Calculated properties

- γ-Zn3P2O8 [P21/c], +2% uniaxial strain along [010]: DFT-LDA cell volume per atom 12 Å^3/atom [experiment: unstrained Zn3P2O8 (C2/c): volume = 12.80 Å³/atom (diffraction)]
- tetragonal NaMgAs [P4/nmm], at 2 GPa: DFT (PBEsol) cell length a 4.302 Å, c-axis length 7.003 Å, volumetric mass density 3.132 g/cm³, average nearest-neighbor distance 2.733 Å, shortest Na–X distance (X in the first shell) 2.889 Å, first-shell Na bond distance (max.) 3.581 Å [experiment: NaMgAs (P4/nmm) at ambient pressure: a = 4.417, c = 7.13 Å (diffraction)]
- tetragonal lithium metathioborate [I$\bar{4}$2d]: DFT (PBEsol) harmonic average of the effective mass of holes over crystal directions 0.479 m0
- rhombohedral Hf$_{3}$Sn$_{3}$N$_{8}$ [R$\bar{3}$m]: r2SCAN+rVV10 computed smallest valence-to-conduction band gap at the same k-point 0.636 eV